{"formula": "HgAl2Si3As4", "sg": "C2, No. 5", "case": "temperature: 300", "xc": "self-consistent phonons (a learned potential corrected by r2SCAN+rVV10, on DFT's structure as the potential relaxed it when warm)", "lowest static phonon frequency in the supercell at 300 K (SCPH, r2SCAN-corrected potential) [cm^-1]": 36, "static-limit frequency of the lowest-lying mode that doubles the unit cell, from SCPH at 300 K with a machine-learned potential corrected to the r2SCAN level [cm^-1]": 40, "static-limit frequency of the softest q = 0 optical phonon at 300 K from SCPH with a machine-learned force field corrected to r²SCAN [cm^-1]": 58, "SCPH static frequency of the lowest Γ-point optical mode (if polar) at 300 K with an r2SCAN-corrected MLIP [cm^-1]": 58, "anharmonicity score σ^A at 300 K from SCPH using an r2SCAN+rVV10-corrected MLIP": 0.19, "SCPH atomic volume at 300 K using an r2SCAN-corrected potential [Å³/atom]": 22.75}
{"formula": "NaCa3Nb4N8", "sg": "R-3m, No. 166", "xc": "DFT (r2SCAN)", "net magnetic moment μ [μB per atom]": 0.00}
{"formula": "TiRuTe", "sg": "F-43m, No. 216", "xc": "DD-RSH-CAM with spin-orbit coupling", "computed DD-RSH-CAM direct–fundamental gap difference Eg,dir − Eg [eV]": 0.20}
{"formula": "SrCa2O3", "sg": "P-3m1, No. 164", "xc": "DFT (r2SCAN)", "atomic volume [Å³/atom]": 14.9}
{"formula": "BaPb3Fe2Nb2O12", "sg": "P4_2nm, No. 102", "xc": "PBEsol, on the structure from r2SCAN+U, of the electrons alone, at long wavelengths", "PBEsol refractive index": 2.782, "PBEsol birefringence": 0.131}
{"formula": "T2-MgAl2C2", "xc": "r2SCANh", "ε_inf": 7.01, "frequency of the lowest Γ-point optical mode [cm^-1]": 223, "top of the phonon spectrum at Γ with the LO–TO correction applied [cm^-1]": 851}
{"formula": "DyFeSi3", "sg": "I4mm, No. 107", "xc": "DFT (r2SCAN)", "atomic volume [Å³/atom]": 15.6}
{"formula": "ZnSb2O4 (zinc antimonite)", "sg": "C2/m, No. 12", "xc": "r2SCAN+rVV10", "atomic volume [Å³/atom]": 15.9, "observed": "ZnSb2O4 (P42/mbc): volume = 15.28 Å³/atom (diffraction)"}
{"formula": "Zn6GeO8", "sg": "P-42m, No. 111", "xc": "DFT (r2SCAN)", "incompressibility [GPa]": 123}
{"formula": "Be2Si2C3", "sg": "R3m, No. 160", "case": "(10-11) surface", "xc": "DFT (r2SCAN)", "remark": "may be polar", "specific surface energy [J m-2]": 2.52}
{"formula": "beta-gallium oxide", "sg": "C2/m, No. 12", "case": "(100) surface", "xc": "DFT (r2SCAN)", "specific surface energy [J m-2]": 0.68}
{"formula": "SiOS", "sg": "I4_1/a, No. 88", "xc": "r2SCAN, Reuss's bound at 300 K", "r2SCAN-calculated K_Reuss at 300 K [GPa]": 15.7}